Simulation summary

orthorhombic GaS (001) surface (Pnnm), 10.9 Å slab
functional: HISS
calculated lowest direct bandgap: 2.594 eV
expt.: bulk GaS (P63/mmc): smallest direct gap = 2.92 eV (modulated reflectance at room temperature)

trigonal Cu4Pd7Ti (10-10) surface (P-3m1), 11.1 Å slab
functional: hybrid DFT (HSE06)
remark: doubtful: the cell's symmetry or starting geometry may have kept it from a lower structure
density of states N(E) averaged over approximately EF ± 0.2 eV: 0.314 states/eV per atom

rhombohedral TlRbI2 (R-3m)
functional: optB86b-vdW
remark: doubtful: it includes the strain energy of another functional's geometry
formation energy per atom: -1.33 eV/atom

trigonal BiCaKI6 (P312)
functional: r2SCAN+D3(BJ)+SOC
remark: doubtful: it includes the strain energy of another functional's geometry
formation energy per atom: -1.41 eV/atom

orthorhombic Ga2In3As3Sb2 (010) surface (Imm2), 6.5 Å slab
functional: hybrid DFT (HSE06)
ionization potential (IP): 4.68 eV

rhombohedral SnAg3Mg4 (11-20) surface (R-3m), 7.1 Å slab
functional: HSEsol
calculated band-gap energy: 0.00 eV

beta-Al2TiO5 (Cmcm), Ni substituting for Al, 8.33% Ni
functional: DFT (PBEsol)
total spin moment per cell: 1 μ_B
largest single-site spin moment (m_max): 0.726 μ_B

TaPt (P4/mmm), (110) surface, 13.8 Å film
functional: BEEF-vdW
workfunction: 4.64 eV

ilmenite-type TiZnO3 (R-3), As_Zn center, 1/8 substitution
functional: hybrid DFT (HSE06)
calculated widest DOS gap near the Fermi level EF: 2.435 eV
calculated HOMO-LUMO gap: 0.439 eV
total spin moment per cell: 1 μ_B
largest single-site spin moment (m_max): 0.630 μ_B
expt.: undoped TiZnO3 (R-3): band gap = 3.1 eV

orthorhombic Pt3Co (110) surface (Pmmm), 4.4 Å slab
functional: hybrid DFT (HSE06)
remark: doubtful
density of states N(E) averaged over approximately EF ± 0.2 eV: 0.493 states/eV per atom
spin polarization around the Fermi energy: 1.74 %

wolframite WNiO4, In_Ni center, 1/4 substitution
functional: DFT (r2SCAN)
remark: not the ground state
lattice constant a: 4.669 angstrom
unit-cell parameter b: 5.694 angstrom
lattice parameter c: 4.964 angstrom
avg. dopant–NN distance (6 neighbors): 2.133 angstrom
lattice volume change on a per-atom basis: 3.754 %

tetragonal ZnMg2Ba3 (101) surface (P4/mmm), 11.7 Å slab
functional: DFT (r2SCAN)
γ_surf: 0.50 J m-2

monoclinic MoW4Ta (P21/m), Ti_Ta center, 1/4 substitution
functional: r2SCAN-L
density of states N(E) averaged over approximately EF ± 0.4 eV: 0.429 states/eV per atom

tetragonal Al4CuCo3 (110) surface (P4/mmm), 4.0 Å slab
functional: r2SCAN+rVV10
calculated band-gap energy: 0.00 eV

tetragonal AuWTa (100) surface (P4/nmm), 8.2 Å slab
functional: DFT (LDA)
workfunction: 4.56 eV

zircon-type VLuO4, Na_V center, 1/6 substitution
functional: hybrid DFT (HSE06)
lattice constant a: 7.141 angstrom
lattice parameter c: 6.261 angstrom
avg. dopant–NN distance (4 neighbors): 2.095 angstrom
lattice volume change on a per-atom basis: 3.846 %